DFT results

Calculations on KLaSn2O6 [P4/mmm, #123] (-2.4% uniaxial strain along [100]) with r2SCAN yield a unit-cell edge length c of 8.222 angstrom, a mass density of 6.408 g/cm³, an average nearest-neighbor distance ⟨d_NN⟩ of 2.175 angstrom, a min. O–1NN distance of 2.001 angstrom, a longest O bond length in the first coordination shell of 2.099 angstrom and a mean transverse normal strain of 0.564 %.
With PBEsol, we obtain for Ca2SO [Pmma, #51] a formation energy of -2.34 eV/atom.
With PBEsol, we obtain for Pt3Cu2Al [Cmmm, #65] a calculated band-gap energy of 0.00 eV.
Calculations on InAlPSb [P2221, #17] with PBEsol yield a V/N of 27.0 Å³/atom.
Calculations on Ta3Pt2Ni [P21/m, #11] (on the lattice of Zr3Pt2Ni) with HSE06 yield a calculated band-gap energy of 0.00 eV.
Calculations on NaInSe2 [I-42d, #122] with TM (remark: doubtful: it relaxed to a cell whose proportions differ from the given one's by over 8%) yield a V/N of 28.9 Å³/atom. Measurements on NaInSe2 (R-3m) find a volume of 23.79 Å³/atom (diffraction).
With r²SCAN+rVV10, we obtain for CuSiS2Se [C2/m, #12] (+3.6% biaxial strain in the (001) plane, other dimensions held) a calculated band-gap energy of 0.00 eV.
Calculations on Ni4AgGa [Cmmm, #65] with r²SCAN+rVV10 yield a V/N of 11.9 Å³/atom.